ZrLaN2 in R-3m, no. 166 by r²SCAN -> net magnetization 0.00 μB/atom
Mg2Hg in Pnma, (210) surface by the study of adsorption in BEEF-vdW (on RPBE's structures) -> BEEF-vdW ensemble uncertainty in the H adsorption energy 0.18 eV, standard deviation σ_BEEF of the binding energy of adsorbed CO 0.11 eV, BEEF-vdW ensemble uncertainty in the adsorption energy difference between H and CO 0.16 eV
(100)-oriented Zn5Rb2As4 surface in Cmcm, no. 63 by r²SCAN -> surface energy σ 0.36 J/m²
Ba2MnTiO6 in R-3m, (01-12) surface, on: anion by r²SCAN+U -> E_ads(H) on an anion -2.00 eV
(211)-oriented Zn3Sc3N surface in Fd-3m, no. 227 by r²SCAN -> surface energy σ 1.62 J/m²
K2GeTe4 in P2_1/c, no. 14 by HSE -> calculated lowest direct bandgap 1.89 eV, calculated band-gap energy (incl. SOC) 1.71 eV
CuCa16Si7O32 in P1, no. 1 by r²SCAN -> bulk modulus B0 107 GPa
orthorhombic Ba2SiO4 in Pnma by r²SCAN+rVV10 -> mean atomic volume 15.7 Å3/atom [observed: volume 15.84 Å³/atom (diffraction)]
BeZn3Se4 in P-43m, no. 215 by a hybrid's calculation of manganese's light (HSE06 ΔSCF on r²SCAN+U's structure, scaled to measurement) -> Mn²⁺ photoluminescence (PL) energy 2.077 eV
CuLaSbO in P4/nmm, no. 129, neutral O vacancy (V_{O}) by r²SCAN -> change in total supercell magnetisation on introducing a vacancy 0.00 μ_B
Sn4GaCd8TaGe2P16 in I-4, no. 82, treated as non-magnetic by r²SCANh -> enthalpy of formation -0.20 eV/atom
Al2Mo in Cmcm, no. 63 by r²SCAN -> modulus of rigidity 109 GPa, E 266 GPa
Sn2BeMgP4 in I-4, no. 82 by HSE06 with spin-orbit coupling where it matters, at 300 K -> hole density-of-states effective mass (HSE06) 0.65 mₑ
ScNiZn in Pnma by r²SCAN -> bulk modulus B0 113 GPa
KNa2CuO2 in I4mm by an optimally tuned hybrid (PBE-based) -> tuned short-range Fock exchange fraction α 26.3 %, quadratic spread of the Wannier function used to tune the functional 2.51 Å²
(110)-oriented MoNb surface in Fd-3m, no. 227 by r²SCAN -> WF 4.46 eV
Sc4ZrN5 in Immm by r²SCAN -> crystallographic density Dx 4.93 g/cm3, decomposition energy (negative if stable) 4 meV atom⁻¹, cohesive energy 6.74 eV/atom, electronic density of states at the Fermi level N(EF) 0.14 per eV per atom
AlCdAgTe3 in C222_1, no. 20 by r²SCAN -> enthalpy of formation -0.48 eV/atom
ZnC4H2O4·2H2O in Cc, no. 9 by r²SCAN+rVV10 -> enthalpy of formation -0.91 eV/atom
SnAg2Te3 in Cc, no. 9 by r²SCAN -> enthalpy of formation -0.16 eV/atom
ordered Cd0.75Zn0.25S in I-42m, no. 121 by r²SCAN+rVV10 -> net magnetization 0.00 μB/atom
Ga2Ca2GeO7 in P-42_1m, no. 113 by a hybrid's calculation of manganese's light (HSE06 ΔSCF on r²SCAN+U's structure, scaled to measurement) -> Mn²⁺ photoluminescence (PL) energy 1.867 eV
(010)-oriented GaZnAgS3 surface in Cm, no. 8 by r²SCAN -> ionization potential 6.11 eV
LiVP4O12·6H2O in C2/c, no. 15 by HSE -> calculated electronic band gap 4.21 eV
LaI4 in P-1, no. 2 by HSE -> calculated electronic band gap 2.36 eV
Mg3Sc4 in I4/mmm, no. 139 by r²SCAN+rVV10 (remark: the magnetic order is undecided) -> net magnetization 0.07 μB/atom
CaIrO3-type magnesium metagermanate by HSE -> calculated lowest direct bandgap 4.79 eV, calculated band-gap energy (incl. SOC) 4.77 eV [observed: MgGeO3 (Pbca): optical gap 5.68 eV (polycrystal, 295 K, diffuse reflectance)]
AlZr6Te2 in P-62m, no. 189 by GGA-PBEsol -> calculated electronic band gap 0.00 eV
W2Cd2Li2O9 in P-3c1, no. 165 by HSEsol -> calculated lowest direct bandgap 3.91 eV, calculated band-gap energy (incl. SOC) 3.87 eV, crystallographic density Dx 6.90 g/cm3, decomposition energy (negative if stable) 49 meV atom⁻¹
praseodymium zirconate pyrochlore by HSE (remark: 4f levels left out) -> calculated electronic band gap 5.35 eV
Zr2Sr3O7 in I4/mmm, no. 139, start: r²SCAN, carriers: electrons by G₀W₀@r²SCAN, with spin-orbit coupling where it matters, averaged at 300 K, over all directions -> average electron effective mass (G0W0) 0.53 mₑ
TaGe2 (tantalum digermanide) in P6_222, no. 180, compare: mixture by GGA-PBEsol -> volume calculated with the PBEsol functional 15.81 Å3/atom, E_f (PBEsol) -0.322 eV/atom [observed: volume 15.79 Å³/atom (diffraction)]